DFT results

In experiments on Ga0.5In0.5P (CuPt-ordered, R3m) at ambient pressure, the band gap is 1.85 eV (298 K, ordered alloy, smallest gap observed).
Q: What does GLLB-SC give for CuPt-ordered InGaP2 in R3m (at 1.5 GPa)?
A: The calculated lowest direct bandgap is 1.600 eV.

Q: What does MACE-MPA-0 (machine-learned potential) give for lanthanum scandate in P3m1 (remark: without LO-TO splitting)?
A: The top zone-centre optical mode is 560 1/cm.

Q: What does r2SCAN meta-GGA give for InAl3O6 in Cm (under biaxial strain of +2.4% in the (010) plane)?
A: The cell parameter a is 12.54 Å, the lattice parameter b is 3.001 Å, the c-axis lattice parameter is 5.953 Å, the calculated density is 4.435 g/cm³, the avg. NN distance rNN is 1.831 Å and the minimum first-shell distance around O is 1.757 Å.

Q: What does GGA-PBEsol give for TiBiFe2O6 in R3 (-2% biaxial strain in the (0001) plane)?
A: The V/N is 11.1 Å^3/atom.

Q: What does PET-OMat-S (machine-learned potential) give for γ-yttrium disilicate (under biaxial strain of -2.25% in the (001) plane, other dimensions fixed)?
A: The energy relative to the unstrained structure is 13.69 meV/atom and the average in-plane stress (tensile positive) is -7.760 GPa.

Q: What does GGA-PBEsol give for Au2In3Sb in R3m?
A: The V/N is 23.9 Å^3/atom.

Task: estimate the PBE+D3(BJ) result for MoPI in P-6m2 (at 3 GPa).
Answer: V/N 19.1 Å^3/atom

Task: estimate the r2SCAN meta-GGA result for Cu2GaInO4 in P-3m1.
Answer: V/N 12.3 Å^3/atom

Q: What does GGA-PBE give for CuCdSn2O6 in R3?
A: The calculated band-gap energy is 0.00 eV.

Task: estimate the GFN1-xTB (tight binding) result for AlB5N6 in P-62m (at 1 GPa).
Answer: hole eff. mass (directional harmonic avg.) 1.385 mₑ

Experimentally, Ni (Fm-3m) has an ordered moment of 0.6 μB (fcc, for Ni, 0 K, neutron diffraction).
Task: estimate the r2SCAN+rVV10 result for nickel in Fm-3m (remark: doubtful).
Answer: maximum site-projected spin moment 0.288 Bohr magnetons

As measured, unstrained HfS2 (P-3m1) has an electronic permittivity of 6.2 (in the basal plane, infrared reflectivity) and a refractive index of 2.49.
Q: What does r2SCAN+D3(BJ)-ATM give for CdI2-type hafnium disulfide ([1-100] axis strained uniaxially by -2%)?
A: The min. optical phonon freq. at Γ (imag. as negative) is 155.4 1/cm, the average ε∞ is 7.561 and the zero-frequency electronic refractive index (directional average) is 2.750.

Task: estimate the r2SCAN meta-GGA result for Hg5S3Se2 in R3m (remark: doubtful: it includes the strain energy of another functional's geometry).
Answer: enthalpy of formation -0.23 eV/atom

As measured, SiC (P63mc) has a formation enthalpy of -66.6 kJ/mol (4H).
Q: What does PW91 give for 4H-SiC in P63mc (started as P63mc)?
A: The enthalpy of formation is -0.26 eV/atom.

Q: What does DFT-LDA give for Ti4Si3Ge in P2/m (at 15 GPa)?
A: The V/N is 12.9 Å^3/atom.

Task: estimate the revPBE result for NiHgSi4 in P4/mmm (at 6 GPa).
Answer: N(E) within ~0.2 eV of EF 0.429 states/eV per atom

Task: estimate the GGA-PBEsol result for AlW2Mo3 in Pm (-1% biaxial strain in the (100) plane).
Answer: V/N 15.2 Å^3/atom

In experiments on unstrained MoTe2 (P63/mmc), the volume is 24.96 Å³/atom (diffraction).
Q: What does rVV10 give for 2H-molybdenum ditelluride in P63/mmc ([1-100] axis strained uniaxially by +2.4%)?
A: The V/N is 26.9 Å^3/atom.

In experiments on Ga2AlN3 (alloy, P63mc), the band gap is 4.09 eV (film, photoluminescence peak).
Task: estimate the HSE06@PBE result for Ga2AlN3 in P3m1.
Answer: calculated band-gap energy 3.69 eV

Q: What does GGA-PBE give for WMoTa2S8 in P3m1 (-0.5% biaxial strain in the (0001) plane) (remark: doubtful)?
A: The N(E) within ~0.4 eV of EF is 0.314 states/eV per atom.

When unstrained LiGaS2 (Pna21) is measured, the volume is 19.90 Å³/atom (diffraction).
Q: What does GGA-PBEsol give for lithium thiogallate in P-3m1 (under biaxial strain of -1.5% in the (0001) plane)?
A: The V/N is 15.7 Å^3/atom.

Q: What does PBE+D3(BJ) give for bismuth tellurochloride in P63mc (under biaxial strain of +4.5% in the (0001) plane)?
A: The energy relative to the unstrained structure is 18.61 meV/atom and the average in-plane stress (tensile positive) is 1.948 GPa.

Q: What does DFT-LDA give for CdZnGa4O8 in F-43m?
A: The hole eff. mass (directional harmonic avg.) is 1.891 mₑ.

Task: estimate the PET-OMat-S (machine-learned potential) result for Zr3CN in R3c.
Answer: V/N 15.0 Å^3/atom

Experimentally, unstrained ScIn3 (Pm-3m) has a volume of 22.18 Å³/atom (diffraction).
Task: estimate the GGA-PBEsol result for AuCu3-type ScIn3 in Pm-3m (+1% biaxial strain in the (001) plane).
Answer: V/N 22.3 Å^3/atom

Experimentally, AlSb (F-43m) has a highest zone-centre phonon of 319 cm⁻¹ (infrared reststrahlen reflectivity).
Task: estimate the GGA-PBE result for aluminum antimonide in F-43m (remark: without LO-TO splitting).
Answer: top zone-centre optical mode 304 1/cm

Measurements on AlCu (η, C2/m) find a density of 5.31 g/cm³.
Q: What does DFT-LDA give for AlCu in Pm-3m?
A: The calculated density is 6.017 g/cm³, the avg. NN distance rNN is 2.532 Å, the cell parameter a is 2.923 Å and the shortest interatomic distance involving Cu is 2.532 Å.

Q: What does rigid-ion Morse (force field) give for rhombohedral barium titanate in R3m (under biaxial strain of +0.8% in the (0001) plane) (remark: doubtful)?
A: The energy relative to the unstrained structure is 1.880 meV/atom and the average in-plane stress (tensile positive) is 2.907 GPa.

Task: estimate the r2SCAN+rVV10 result for thorium dodecaboride in Fm-3m (at 10 GPa).
Answer: V/N 8.1 Å^3/atom

Task: estimate the HSE06 hybrid DFT result for Sn3SiO8 in Cmmm.
Answer: calculated lowest direct bandgap 2.659 eV

Q: What does GGA-PBE give for SiGeN2O in Cc (+2% [100] uniaxial strain, lateral dimensions fixed)?
A: The energy relative to the unstrained structure is 3.493 meV/atom and the uniaxial stress σ (positive in tension) is 4.501 GPa.

Measurements on unstrained NbO (Pm-3m) find a volume of 12.44 Å³/atom (diffraction).
Task: estimate the MACE-MPA-0 (machine-learned potential) result for niobium monoxide in Pm-3m (under biaxial strain of +2% in the (001) plane).
Answer: V/N 13.1 Å^3/atom